Compound; Space group; System; Theory; Remark; Result; measured
hexagonal Ba5Al5Sn; No. 187; gallium at the aluminum position (4-fold site), 1 in 20; DFT-PBEsol; -; substitution energy -0.30 eV; -
orthorhombic VRh2Pt; No. 40; -; PET-OMat-S (machine-learned potential); -; energy of formation -0.44 eV per atom; -
rhombohedral Rb3K2AgSb2; No. 166; neutral rubidium vacancy (next to 6 K, 2 Rb and 6 Sb), 32-atom cell; DFT-r2SCAN; -; "mean outward shift of the defect site's first shell of neighbours -0.101 Å; largest shift of a host atom 0.340 Å"; -
Hg3ZnS4; Cm; (010) surface, 8.1 Å film; HISS+SOC; -; electron affinity 4.33 eV; -
trigonal Mo2PtC; No. 164; (10-10)-oriented surface, 10.0 Å film; HSE12s; doubtful: it includes the strain energy of another functional's geometry; surface energy 2.22 J/m²; -
Ni2AuIn4; R-3m; (10-11) surface, 10.7 Å film; DFT-PBEsol; -; work function 4.05 eV; -
Sr5Ir3O12; P-62m; -; DFT (LDA); -; density of states within about 0.4 eV of the Fermi level 0.538 states/eV per atom; -
tetragonal NiCuAl2; No. 123; (110)-oriented surface, 6.1 Å film; DFT-PBEsol; -; computed band gap 0.00 eV; -
Sc2PdSi2; P4/mbm; (100) surface, 6.3 Å film; r2SCAN+D3(BJ); -; density of states within about 0.2 eV of the Fermi level 0.684 states/eV per atom; -
YCu3Ga2; P63/mmc; neutral Cu vacancy (12-fold site), 36-atom cell; DFT-PBEsol; -; density of states within about 0.4 eV of the Fermi level 0.451 states/eV per atom; -
orthorhombic Co3Ni; No. 59; (001)-oriented surface, 12.8 Å film; r2SCAN+rVV10; -; work function 4.88 eV; -
tetragonal Ag7Cu; No. 123; -; vdW-DF3-opt2; -; density of states within about 0.2 eV of the Fermi level 0.275 states/eV per atom; -
cubic Rh3Bi2S2; No. 199; neutral interstitial bismuth, 28-atom cell, from the pure elements; PET-OMat-S (machine-learned potential); -; defect formation energy 2.62 eV; -
monoclinic Cu2ZnAl2; No. 13; gallium at the zinc position, 1 in 6; PET-OMat-S (machine-learned potential); -; substitution energy -0.02 eV; -
monoclinic Fe3PdNi6; No. 11; (100)-oriented surface, 12.6 Å film; DFT-HSE06; doubtful: it includes the strain energy of another functional's geometry; surface energy 1.81 J/m²; -
trigonal KRhSe2; No. 164; (10-10)-oriented surface, 13.2 Å film; HISS+SOC; -; electron affinity 2.86 eV; -
Ag2Zn8Ga; C2/m; (001) surface, 19.0 Å film; DFT-HSE06; doubtful: it includes the strain energy of another functional's geometry; surface energy 0.90 J/m²; -
hexagonal Sc3Zn4Si2; No. 189; -; DFT (LDA); -; density of states within about 0.4 eV of the Fermi level 0.370 states/eV per atom; -
hexagonal Zr2VCo3; No. 194; (10-10)-oriented surface, 8.7 Å film; DFT-PBEsol; -; density of states within about 0.2 eV of the Fermi level 1.343 states/eV per atom; -
Sr2NH; Fd-3m; -; PET-OMAD-S (machine-learned potential); -; "shear modulus (Hill average) 38.09 GPa; Young's modulus (Hill average) 89.48 GPa; elastic constant C11 86.19 GPa; elastic constant C12 25.63 GPa; elastic constant C44 44.42 GPa; Poisson's ratio (Hill average) 0.174"; -
monoclinic RhAsP; No. 4; (100)-oriented surface, 16.2 Å film; rSCAN; -; electron affinity 5.21 eV; -
monoclinic MoRuNi; No. 11; (010)-oriented surface, 10.6 Å film; PET-OMat-S (machine-learned potential); -; surface energy 2.37 J/m²; -
Rb2MnHgCl6; R-3; (11-20) surface, 10.9 Å film; r2SCAN+rVV10; not the ground state; ionization potential 6.34 eV; -
zincblende MgTe; -; gallium at the magnesium position, 1 in 16; DFT-HSE06; -; "computed widest gap near the Fermi level 1.779 eV; computed gap between filled and empty levels 0.526 eV; net spin moment of the cell 1 μB; largest spin moment on one atom 0.235 μB"; undoped MgTe (F-43m): band gap = 3.6 eV